Within r2SCAN+rVV10, ScCl [R-3m, rhombohedral] (remark: the magnetic order is undecided) is found to have a maximum local moment m_max of 0.39 μB, a net magnetization of 0.22 T, a Fermi-level spin polarization magnitude of 76 % and an energetic preference for ferromagnetism over the lowest-lying alternative ordering of 0.0 meV per magnetic atom. NaMnBi [P63mc, hexagonal] was studied in r2SCAN+rVV10, where its maximum local moment m_max equals 4.39 μB, its net magnetization equals 0.00 T and its energetic preference for ferromagnetism over the lowest-lying alternative ordering equals -64.9 meV per magnetic atom. Experiment gives NaMnBi (P4/nmm) an ordered moment of 4.5 μB (powder, for Mn, 16 K, neutron diffraction). CoMnF4 [P4/mmm, tetragonal] was studied in r2SCAN+U, where its maximum local moment m_max equals 4.37 μB, its net magnetization equals 0.36 T and its energetic preference for ferromagnetism over the lowest-lying alternative ordering equals -14 meV per magnetic atom. Within r²SCAN, LaScGe [I4/mmm, tetragonal] is found to have a maximum local moment m_max of 0.26 μB and a Fermi-level spin polarization magnitude of 61 %. Within r²SCAN, ZrSb [Cmcm, orthorhombic] (remark: the magnetic order is undecided) is found to have a maximum local moment m_max of 0.08 μB, a net magnetization of 0.03 T, a Fermi-level spin polarization magnitude of 28 % and an energetic preference for ferromagnetism over the lowest-lying alternative ordering of 1 meV per magnetic atom. LiTi2MoIn2 [P4/mmm, tetragonal] was studied in r²SCAN (remark: the magnetic order is undecided), where its maximum local moment m_max equals 0.18 μB, its net magnetization equals 0.03 T, its Fermi-level spin polarization magnitude equals 13 % and its energetic preference for ferromagnetism over the lowest-lying alternative ordering equals 1 meV per magnetic atom. Lu3YB4 [P-6m2] was studied in r²SCAN (remark: the magnetic order is undecided), where its maximum local moment m_max equals 0.30 μB, its net magnetization equals 0.06 T, its Fermi-level spin polarization magnitude equals 7 % and its energetic preference for ferromagnetism over the lowest-lying alternative ordering equals 2 meV per magnetic atom. Fe2Ge [Pbcm] was studied in r²SCAN, where its maximum local moment m_max equals 2.50 μB and its net magnetization equals 1.31 T. NaMnAs [P4/nmm, tetragonal] was studied in r²SCAN, where its maximum local moment m_max equals 3.96 μB, its net magnetization equals 0.00 T and its energetic preference for ferromagnetism over the lowest-lying alternative ordering equals -461 meV per magnetic atom. In the lab, NaMnAs (P4/nmm) shows an ordered moment of 4 μB (tetragonal Cu2Sb-type, powder, for Mn, neutron diffraction). Within r2SCAN+rVV10, NiMn4S5 [I4/m, tetragonal] is found to have a maximum local moment m_max of 4.23 μB, a net magnetization of 0.00 T and an energetic preference for ferromagnetism over the lowest-lying alternative ordering of -88 meV per magnetic atom. Within r2SCAN+rVV10, TiTa4W [P4/mmm] is found to have a maximum local moment m_max of 0.99 μB, a net magnetization of 0.00 T, a Fermi-level spin polarization magnitude of 0.0 % and an energetic preference for ferromagnetism over the lowest-lying alternative ordering of -60.3 meV per magnetic atom. Cr2UO6 [P-31m, trigonal] was studied in r²SCAN, where its maximum local moment m_max equals 2.29 μB, its net magnetization equals 0.00 T and its energetic preference for ferromagnetism over the lowest-lying alternative ordering equals -50 meV per magnetic atom. Ac2Cu [R-3m, rhombohedral] was studied in r²SCAN, where its maximum local moment m_max equals 0.24 μB, its net magnetization equals 0.00 T and its Fermi-level spin polarization magnitude equals 0.0 %. Sc3Mg [Pm-3m] was studied in r²SCAN, where its maximum local moment m_max equals 0.53 μB, its net magnetization equals 0.27 T, its Fermi-level spin polarization magnitude equals 29 % and its energetic preference for ferromagnetism over the lowest-lying alternative ordering equals 14 meV per magnetic atom. rock-salt MnSe was studied in r²SCAN, where its maximum local moment m_max equals 4.37 μB, its net magnetization equals 0.00 T and its energetic preference for ferromagnetism over the lowest-lying alternative ordering equals -94 meV per magnetic atom. Ti2In5 [P4/mbm, tetragonal] was studied in r2SCAN+rVV10, where its maximum local moment m_max equals 0.78 μB, its net magnetization equals 0.00 T, its Fermi-level spin polarization magnitude equals 0.0 % and its energetic preference for ferromagnetism over the lowest-lying alternative ordering equals -12 meV per magnetic atom. CeRh3B [Pm-3m, cubic] was studied in r²SCAN (remark: the magnetic order is undecided), where its maximum local moment m_max equals 0.30 μB, its net magnetization equals 0.03 T, its Fermi-level spin polarization magnitude equals 87 % and its energetic preference for ferromagnetism over the lowest-lying alternative ordering equals 3 meV per magnetic atom. UTc3C [Pm-3m, cubic] was studied in r²SCAN (remark: the magnetic order is undecided), where its maximum local moment m_max equals 0.45 μB, its net magnetization equals 0.02 T, its Fermi-level spin polarization magnitude equals 24 % and its energetic preference for ferromagnetism over the lowest-lying alternative ordering equals 1 meV per magnetic atom. NaInTi2O2 [P-6m2, hexagonal] was studied in r²SCAN (remark: the magnetic order is undecided), where its maximum local moment m_max equals 0.44 μB and its Fermi-level spin polarization magnitude equals 62 %. Within r2SCAN+U, MnF4 [I-42d, tetragonal] is found to have a maximum local moment m_max of 2.35 μB, a net magnetization of 0.00 T and an energetic preference for ferromagnetism over the lowest-lying alternative ordering of -4 meV per magnetic atom. Within r²SCAN, Fe7Ir [Im-3m, cubic] is found to have a maximum local moment m_max of 2.92 μB, a net magnetization of 2.38 T and an energetic preference for ferromagnetism over the lowest-lying alternative ordering of 139 meV per magnetic atom. MgCrMoO4 [Imm2, orthorhombic] was studied in HSE06, where its maximum local moment m_max equals 2.45 μB and its net magnetization equals 0.00 T. Within r²SCAN, CsRh3S6 [P-31m] (remark: the magnetic order is undecided) is found to have a maximum local moment m_max of 0.27 μB, a net magnetization of 0.00 T, a Fermi-level spin polarization magnitude of 0.0 % and an energetic preference for ferromagnetism over the lowest-lying alternative ordering of -1 meV per magnetic atom. MnCoRuGe [F-43m, cubic] was studied in r²SCAN (remark: the magnetic order is undecided), where its maximum local moment m_max equals 3.45 μB, its net magnetization equals 0.00 T, its Fermi-level spin polarization magnitude equals 0.0 % and its energetic preference for ferromagnetism over the lowest-lying alternative ordering equals -2 meV per magnetic atom. In experiments on MnCoRuGe (alloy, Fm-3m), the saturation moment per atom is 1.025 μB (5 K, VSM magnetisation isotherm up to 40 kOe).